Computed values

DFT-PBEsol gives Ni6CuAgGa4 (I4/mmm) a volume of 12.0 Å³ per atom.
DFT-r2SCAN gives Sc6P2SbAs3 (Cm) a volume of 20.7 Å³ per atom.
Experimentally, CHN5O3 (Cc) has a volume of 11.22 Å³/atom (173 K, diffraction). r2SCAN+D3(BJ) gives CHN5O3 (Cc) a volume of 10.9 Å³ per atom.
DFT-HSE06 gives LuNi4Ga2Al (R-3m) (ε_biax = +1% in the (10-10) plane) a volume of 14.1 Å³ per atom.